{"compound": "Cs2SnSb2S6", "space_group": "P-3", "method": "r2SCAN+rVV10", "V/N [Å³/atom]": 30.1}
{"compound": "TiV2", "space_group": "I4/mmm", "method": "PBEsol", "V/N [Å³/atom]": 14.2}
{"compound": "Na5Pb", "space_group": "C2/m", "method": "r2SCAN", "V/N [Å³/atom]": 31.4}
{"compound": "LaCuSbO", "space_group": "P4/nmm", "method": "r2SCAN", "V/N [Å³/atom]": 20.6}
{"compound": "PtS", "space_group": "R-3m", "method": "optB86b-vdW", "V/N [Å³/atom]": 17.8, "observed": "PtS (P42/mmc): volume = 18.36 Å³/atom (diffraction)"}
{"compound": "Mo5Cr11", "space_group": "Pm", "system": "spin-unpolarized", "method": "r2SCAN+rVV10", "V/N [Å³/atom]": 12.7}
{"compound": "Ca2Pd2Bi", "space_group": "P4/mbm", "method": "r2SCAN", "V/N [Å³/atom]": 23.1}
{"compound": "Cs2AgCd", "space_group": "Cmcm", "method": "r2SCAN", "V/N [Å³/atom]": 54.6}
{"compound": "Co3(C2O4)(SeO3)2", "space_group": "C2/m", "method": "r2SCAN+U", "V/N [Å³/atom]": 12.3}
{"compound": "Sc2UO6", "space_group": "P-31m", "method": "r2SCAN", "V/N [Å³/atom]": 12.5}
{"compound": "CaGa2S4", "space_group": "Cccm", "method": "r2SCAN+rVV10", "V/N [Å³/atom]": 21.7, "observed": "CaGa2S4 (P21/c): volume = 22.55 Å³/atom (270 K, diffraction)"}
{"compound": "Zn3SeS2", "space_group": "P3m1", "method": "HSE06", "V/N [Å³/atom]": 21.0}
{"compound": "Cu11Mn13O32", "space_group": "R32", "method": "r2SCAN+U", "V/N [Å³/atom]": 10.3}
{"compound": "magnesium aluminate spinel", "method": "r2SCAN", "V/N [Å³/atom]": 9.4, "observed": "volume = 9.42 Å³/atom (diffraction)"}
{"compound": "FeRh6B3", "space_group": "Cm", "method": "r2SCAN", "V/N [Å³/atom]": 11.4}
{"compound": "Nd6RuO12", "space_group": "R-3", "method": "r2SCAN", "V/N [Å³/atom]": 15.1}
{"compound": "β-aluminum titanate", "space_group": "Cmcm", "method": "r2SCAN", "V/N [Å³/atom]": 10.2}
{"compound": "TbCuSn2", "space_group": "P4/nmm", "method": "r2SCAN", "V/N [Å³/atom]": 22.4}
{"compound": "Cr2SnTeO8", "space_group": "Cmmm", "method": "r2SCAN+U", "V/N [Å³/atom]": 10.9}
{"compound": "Pt2Si (diplatinum silicide)", "space_group": "I4/mmm", "method": "PBEsol", "V/N [Å³/atom]": 15.3, "observed": "volume = 15.49 Å³/atom (diffraction)"}
{"compound": "CuCo4S8", "space_group": "F-43m", "method": "r2SCAN", "V/N [Å³/atom]": 15.8}
{"compound": "Sr4NiZn3", "space_group": "Pm", "method": "r2SCAN", "V/N [Å³/atom]": 30.1}
{"compound": "Mg4Ga2N", "space_group": "I4_1/amd", "method": "r2SCAN", "V/N [Å³/atom]": 16.0}
{"compound": "CrVO4-type indium phosphate", "space_group": "Cmcm", "method": "r2SCAN", "V/N [Å³/atom]": 12.2, "observed": "volume = 11.75 Å³/atom (diffraction)"}